ceria (CeO₂) (Fm3̄m, no. 225) (-0.8% biaxial strain in the (001) plane) was studied in DFT (PBEsol), where its ρ equals 7.322 g cm⁻³, its mean nearest-neighbour distance equals 2.332 Å, its shortest O nearest-neighbour distance equals 2.332 Å, its d_max from O to its first coordination shell equals 2.332 Å and its lattice strain perpendicular to the (001) planes equals 0.505 %. Experimentally, unstrained CeO2 (Fm-3m) has a density of 7.3 g/cm³ (approximate).
Within DFT (PBEsol), tetragonal ZrO₂ (+3% uniaxial strain along [100]) is found to have a strain energy of 6.835 meV/atom and an applied uniaxial stress (σ > 0 for tension) of 6.699 GPa.
Within DFT (PBEsol), ordered Au₂Sn₀.₅Si₀.₅Bi₂ (Pm, no. 6) (+1.5% biaxial strain in the (001) plane) (remark: without LO-TO splitting) is found to have an ω_max(Γ) of 305 cm^-1.
Within PET-OMat-S (machine-learned potential), CsYSeTe (R3m, no. 160) is found to have an elastic stiffness c44 of 18.59 GPa, a Poisson's ratio (Hill) of 0.249, a longitudinal wave speed c_L in a polycrystal of 3.320 km/s, a polycrystalline transverse sound velocity of 1.919 km/s and a Debye temperature from elastic constants of 191.4 K.
Within PET-OMat-S (machine-learned potential), MgYNi₂Bi₂ (P3̄m1, no. 164) is found to have an elastic stiffness c44 of 21.13 GPa, a Poisson's ratio (Hill) of 0.358, a longitudinal wave speed c_L in a polycrystal of 3.487 km/s, a polycrystalline transverse sound velocity of 1.640 km/s and a Debye temperature from elastic constants of 200.9 K.
Within DFT (PBEsol), Hg₃SSeTe (Cm, no. 8) (on the lattice of Cd3SSeTe) (remark: without LO-TO splitting) is found to have an ω_max(Γ) of 255 cm^-1.
ordered Mg₀.₅Hg₀.₅MnTe₂ (Pm, no. 6) was studied in PET-OMat-S (machine-learned potential) (remark: not the ground state), where its ΔH_f equals -0.31 eV/atom.
Within SCAN+rVV10, PdPt₇Ge₂ (Cm, no. 8) is found to have a ΔH_f of -0.30 eV/atom.
Within DFT (r2SCAN), Zr₄NiCu (P4/mmm, no. 123) (remark: without LO-TO splitting) is found to have an ω_max(Γ) of 225 cm^-1.
Within RPA@PBEsol, TiCo₂Ni (P4/mmm, no. 123) (remark: doubtful: it includes the strain energy of another functional's geometry) is found to have a ΔH_f of -0.27 eV/atom.
LiNa2CuO2 (I4/mmm) was studied in PET-MAD-S 1.6+D3(BJ) (machine-learned potential), where its Voigt–Reuss–Hill shear modulus equals 31.21 GPa, its E_Hill equals 78.92 GPa, its Poisson's ratio (Hill) equals 0.264, its longitudinal wave speed c_L in a polycrystal equals 5.649 km/s, its polycrystalline transverse sound velocity equals 3.196 km/s and its Debye temperature from elastic constants equals 445.0 K.
ordered CsCaSb₀.₂₅P₀.₂₅As₀.₅ (I4mm, no. 107) was studied in DFT (PBEsol), where its ε_s equals 13.3.
Within SevenNet-l3i5 (machine-learned potential), ScZr2Al (P4/mmm) is found to have a ΔH_f of -0.29 eV/atom.
Within DFT (r2SCAN), KTlS₃ (Cmc2₁, no. 36) is found to have a direction-averaged hole mass m_h (harmonic mean) of 1.200 m₀.
Within PET-OMAD-S (machine-learned potential), Hf₃Al₂B₄ (R32, no. 155) (remark: without LO-TO splitting) is found to have an ω_max(Γ) of 741 cm^-1.
Within rev-vdW-DF2, In₂Al (I4/mcm, no. 140) is found to have an average DOS within approximately ±0.2 eV of the Fermi level of 0.419 states/eV per atom.
Within hybrid DFT (HSE06), Rh₃NiGa₂ (Cmmm, no. 65) is found to have a magnetic moment of 0.31 μB per atom.
Within Stillinger-Weber (force field), Hg5S4Te (R3m) is found to have a mean atomic volume of 26.6 Å3/atom.
Within DFT (PBEsol), Au3AsTe4 (I-42m) is found to have a lowest zone-center optical phonon frequency (negative if imaginary) of 27.41 cm^-1.
tetragonal HfO₂ (+4.5% uniaxial strain along [001]) was studied in hybrid DFT (HSE06), where its unit cell dimension a equals 3.543 Å, its lattice constant c equals 5.383 Å, its ρ equals 10.35 g cm⁻³, its mean nearest-neighbour distance equals 2.035 Å, its shortest O nearest-neighbour distance equals 2.035 Å and its d_max from O to its first coordination shell equals 2.035 Å. In the lab, unstrained HfO2 (phase not stated) shows a density of 10.108 g/cm³ (X-ray diffraction).
TiZr₂MoN₄ (P3m1, no. 156) was studied in hybrid DFT (HSE06), where its average DOS within approximately ±0.2 eV of the Fermi level equals 0.238 states/eV per atom, its spin polarisation near the Fermi level equals -4.15 % and its largest atomic spin magnetic moment equals 0.466 μ_B.
Within optB88-vdW, SnTiSSe3 (P3m1) is found to have a ΔH_f of -0.76 eV/atom.
Ca₄H₆BrCl (C2/m, no. 12) (+1.5% biaxial strain in the (010) plane, other dimensions held) was studied in r²SCAN+D3(BJ), where its ε_s equals 13.6.
Within DFT (r2SCAN), K₂LiInCl₆ (P3̄m1, no. 164) is found to have a direction-averaged hole mass m_h (harmonic mean) of 1.633 m₀ and a Γ-point frequency of the computational cell's topmost phonon branch of 353.4 cm^-1.
AgLiZnTe₂ (P3m1, no. 156) was studied in RPA@r²SCAN, where its ΔH_f equals -0.53 eV/atom.
Within vdW-DF-C09, InAl₅GaP₄Sb₃ (Cm, no. 8) (remark: doubtful: it includes the strain energy of another functional's geometry) is found to have a ΔH_f of -0.28 eV/atom.
BaLaZn₂Si₂ (P3̄m1, no. 164) (+1% biaxial strain in the (0001) plane) was studied in hybrid DFT (HSE06), where its mean atomic volume equals 25.1 Å3/atom.
CaMgBi (I4/mmm, no. 139) was studied in optB86b-vdW, where its average DOS within approximately ±0.2 eV of the Fermi level equals 0.231 states/eV per atom.
Within r²SCAN+D3(BJ), Hf₂TaReS₄Se₄ (C2/m, no. 12) (remark: without LO-TO splitting) is found to have an ω_max(Γ) of 341 cm^-1.
Within DFT (r2SCAN), ordered Sn₂.₅Ge₀.₅Si₂C (Cm, no. 8) (-1% biaxial strain in the (001) plane) (remark: without LO-TO splitting) is found to have an ω_max(Γ) of 798 cm^-1.
Within PET-MAD-S 1.6 (machine-learned potential), Al6P3AsSb2 (P3m1) (+1% uniaxial strain along [0001]) is found to have a mean atomic volume of 23.9 Å3/atom.
Within DFT (r2SCAN), CuO (P4₂/mmc, no. 131) is found to have an elastic stiffness c13 of 138.0 GPa, an elastic stiffness c33 of 382.2 GPa, an elastic stiffness c44 of 8.20 GPa and a Poisson's ratio (Hill) of 0.434. Experimentally, CuO (C2/c) has a Poisson's ratio of 0.31 (polycrystal, measured elastic data extrapolated to full density).